Calculated properties

| formula | space group | system | experiment | functional | result |
|---|---|---|---|---|---|
| RbCuSe | P6_3/mmc | - | - | DFT-r2SCAN | density 4.834 g/cm³; mean distance to the nearest neighbour 2.790 Å; lattice constant a 4.185 Å; lattice constant c 10.33 Å; mean distance from the Rb site to its 12 nearest neighbours 3.536 Å |
| CoIrNi2Cu2 | C2/m | - | - | DFT-PBEsol | density of states within about 0.2 eV of the Fermi level 1.194 states/eV per atom; spin polarisation near the Fermi level -47.77 %; largest spin moment on one atom 1.684 μB |
| UCu2Si2 | I4/mmm | - | saturation moment per atom = 0.31 μB (single crystal, 4.2 K, magnetisation) | DFT-PBEsol | net moment 0.00 μB per atom |
| LaLuNi4Ga2 | P-6m2 | - | - | LDA+U+SOC | calculated band gap 0.00 eV |
| WAl4 | I4/m | - | WAl4 (Cm): density = 6.04 g/cm³ (X-ray) | DFT-r2SCAN | density 6.417 g/cm³; mean distance to the nearest neighbour 2.652 Å; lattice constant a 6.524 Å; lattice constant c 3.548 Å; mean distance from the W site to its 12 nearest neighbours 2.773 Å |
| Mg3Nb6O11 | P-3m1 | -0.75% biaxial strain in the (10-10) plane | unstrained Mg3Nb6O11 (P-3m1): volume = 11.80 Å³/atom (diffraction) | DFT-HSE06 | volume 11.6 Å³ per atom |
| Sc2In2GaN5 | R-3m | - | - | DFT-HSE06 | calculated smallest direct gap 2.911 eV; shear modulus (Hill average) 107.1 GPa; Young's modulus (Hill average) 274.7 GPa; elastic constant C11 398.7 GPa; elastic constant C12 141.2 GPa; elastic constant C13 101.0 GPa |
| LiHfRhPb | F-43m | - | - | rVV10 | mean electron mass 2.58 electron masses |
| HfGe2 | Cmcm | - | volume = 18.03 Å³/atom (diffraction) | PET-OMat-S (machine-learned potential) | volume 18.1 Å³ per atom |
| Mn3NbZn8 | P3m1 | at 15 GPa | - | DFT-r2SCAN | net moment 0.70 μB per atom |
| Ca4TeSF4 | Cmmm | +1.2% uniaxial strain along [010] | - | DFT-r2SCAN | median energy of the optical transitions 6.317 eV; energy relative to the unstrained cell 0.695 meV/atom; uniaxial stress, positive in tension 1.250 GPa |
| La3CoInS7 | P6_3 | spins ferromagnetic | - | DFT-PBEsol | largest spin moment on one atom 0.791 μB |